Computed values

ScGaSi$_2$O$_7$ in C2, No. 5 by PBEsol -> calculated smallest direct gap 4.148 eV
BeZn$_3$O$_4$ in I$\bar{4}$2m, No. 121 by HSE06@PBE -> calculated smallest direct gap 3.429 eV
AlGa$_3$N$_4$ in Cm, No. 8 by r²SCAN+D3(BJ) -> calculated smallest direct gap 3.055 eV; vs measured: AlGa3N4 (alloy, P63mc): band gap = 3.95 eV (film, 106 nm, 300 K, spectroscopic ellipsometry)
Ga2AlN3 in Imm2 by HSE06@PBE -> calculated smallest direct gap 3.801 eV; vs measured: Ga2AlN3 (alloy, P63mc): band gap = 4.09 eV (film, photoluminescence peak)
InAlO$_3$ in R32, No. 155 by r²SCAN -> calculated smallest direct gap 3.239 eV
MgO in F-43m, on the lattice of ZnO by PBE -> calculated smallest direct gap 3.674 eV; vs measured: unstrained MgO (Fm-3m): band gap = 8.0 eV (probably optical gap)
GaAlO$_3$ in R$\bar{3}$, No. 148, at 12 GPa by r²SCAN -> calculated smallest direct gap 5.183 eV; vs measured: GaAlO3 (alloy, R-3c): band gap = 6.45 eV (film, XPS energy-loss onset)
BaSrCdAs$_2$ in P3m1, No. 156 by HSE06+D3(BJ) -> calculated smallest direct gap 0.322 eV
MgPbF$_4$ in Pmn2$_1$, No. 31 by HSE06@PBE -> calculated smallest direct gap 5.984 eV
MgZn$_3$O$_4$ in I$\bar{4}$2m, No. 121, -1.5% biaxial strain in the (100) plane by PBE -> calculated smallest direct gap 1.267 eV; vs measured: Mg0.25Zn0.75O (alloy, wurtzite, P63mc): band gap = 3.8 eV (film, 300 K, optical absorption)
zinc-blende SiGe by HSE06 -> calculated smallest direct gap 2.159 eV
hexagonal YAlO3 in P63/mmc by HSE06@PBE -> calculated smallest direct gap 5.766 eV